First-principles data

Calculations on LiCoF4 [P21/c] with DFT-r2SCAN yield a highest spin magnetic moment among all atomic sites of 3.210 μ_B. In experiments on LiCoF4 (P21/c), the ordered moment is 3.62 μB (for Co, 2 K, neutron powder diffraction).
Calculations on MnFe2Al [R-3m] (+2% biaxial strain in the (11-20) plane, other dimensions held) with DFT (LDA) yield a highest spin magnetic moment among all atomic sites of 2.049 μ_B, an elastic strain energy of 14.95 meV/atom and an average of the two in-plane principal stresses (tension taken as positive) of 10.78 GPa.
With PBE+U, we obtain for Ni4SnGeO8 [F-43m] a highest spin magnetic moment among all atomic sites of 1.780 μ_B.
Calculations on MnV2O6 [C2/m] (on the lattice of CoV2O6) with DFT-PBEsol (remark: doubtful) yield a highest spin magnetic moment among all atomic sites of 3.521 μ_B.
With DFT-r2SCAN, we obtain for Ba3CoMnO6 [R-3c] a highest spin magnetic moment among all atomic sites of 3.960 μ_B.
Calculations on rhombohedral CrCl3 with DFT-HSE06 yield a highest spin magnetic moment among all atomic sites of 2.788 μ_B. In experiments on it, the ordered moment is 2.86 μB (for Cr, at 5.5 K, by neutron diffraction, on a single crystal).
Calculations on K2Ag4Co2O5 [P2_1/c] with PBE+U yield a highest spin magnetic moment among all atomic sites of 2.550 μ_B.
Calculations on NaLa4FeO8 [Cmmm] with DFT-r2SCAN yield a highest spin magnetic moment among all atomic sites of 4.060 μ_B.
With DFT-PBEsol, we obtain for SbFeO3 [R3c] (+1.5% shear strain between [11-20] and [0001]) a highest spin magnetic moment among all atomic sites of 3.442 μ_B, an elastic strain energy of 0.128 meV/atom and a shearing stress of 0.238 GPa.
Calculations on SrMnOS [R3m] (at 4 GPa) with DFT-PBE yield a highest spin magnetic moment among all atomic sites of 4.355 μ_B.
With PBE+U, we obtain for AgCr2ReO8 [I-4] a highest spin magnetic moment among all atomic sites of 3.730 μ_B.
With PBEsol+U, we obtain for CaCoSi2O6 [C2/c] (+2% uniaxial strain along [010]) a highest spin magnetic moment among all atomic sites of 2.660 μ_B. As measured, unstrained CaCoSi2O6 (C2/c) has an ordered moment of 3.3 μB (for Co, neutron powder diffraction).
With DFT-r2SCAN, we obtain for a sheet of SnGeRhVTe6 (+1.2% biaxial strain in its plane) a highest spin magnetic moment among all atomic sites of 1.891 μ_B.
Calculations on LiV3Fe2O8 [R3m] with DFT-r2SCAN yield a highest spin magnetic moment among all atomic sites of 4.100 μ_B.
With DFT-HSE06, we obtain for CrNbO4 [Cmmm] (+0.75% uniaxial strain along [010]) a highest spin magnetic moment among all atomic sites of 2.466 μ_B.
Calculations on CuNiVO4 [Cmcm] with DFT-r2SCAN yield a highest spin magnetic moment among all atomic sites of 1.650 μ_B.
Calculations on Nb2TaVO8 [Cmm2] with HSEsol (remark: not the ground state) yield a highest spin magnetic moment among all atomic sites of 1.822 μ_B.
With WC, we obtain for CsFeMo2O8 [P-3m1] a highest spin magnetic moment among all atomic sites of 3.954 μ_B.
Calculations on CoSi2 [P6/mmm] with DFT-r2SCAN (remark: doubtful) yield a highest spin magnetic moment among all atomic sites of 1.597 μ_B.
With PBE+U, we obtain for Fe3Tl3Ge2O7 [P-1] a highest spin magnetic moment among all atomic sites of 3.720 μ_B.
Calculations on WVS3Se [P3m1] (+1.6% biaxial strain in the (0001) plane) with HSE03 yield a highest spin magnetic moment among all atomic sites of 1.037 μ_B.
Calculations on LiMnF3 [R-3] with DFT-r2SCAN (remark: not the ground state) yield a highest spin magnetic moment among all atomic sites of 4.231 μ_B.
With DFT-HSE06, we obtain for WVO4 [Cmmm] a highest spin magnetic moment among all atomic sites of 1.532 μ_B.
With PBE+U, we obtain for Cu2TlSe2O10 [C2/m] (-1.5% biaxial strain in the (001) plane) a highest spin magnetic moment among all atomic sites of 0.369 μ_B.
With DFT-PBE, we obtain for TbIrSi2 [Immm] (-3% uniaxial strain along [100]) a highest spin magnetic moment among all atomic sites of 5.958 μ_B, an elastic strain energy of 7.928 meV/atom and a uniaxial stress (+ tensile, − compressive) of -4.668 GPa.
Calculations on MnNbO4 [Cmmm] with DFT-PBE (remark: not the ground state) yield a highest spin magnetic moment among all atomic sites of 3.799 μ_B.
Calculations on Ca2Mn3Ge2 [Pmma] with DFT-PBE yield a highest spin magnetic moment among all atomic sites of 3.090 μ_B.
With DFT-r2SCAN, we obtain for Rb2FeZnF6 [R3m] a highest spin magnetic moment among all atomic sites of 3.710 μ_B.
With DFT-HSE06, we obtain for CdNi3O4 [Pm-3m] a highest spin magnetic moment among all atomic sites of 1.756 μ_B.
With DFT-HSE06, we obtain for KRb3Ni2O4 [Amm2] (+2.4% biaxial strain in the (001) plane) a highest spin magnetic moment among all atomic sites of 1.414 μ_B.
Calculations on RuNbO4 [Cmmm] (+1.6% uniaxial strain along [100]) with HSEsol yield a highest spin magnetic moment among all atomic sites of 0.740 μ_B.
With DFT-r2SCAN, we obtain for Bi2FeAlO6 [R3] a highest spin magnetic moment among all atomic sites of 4.098 μ_B.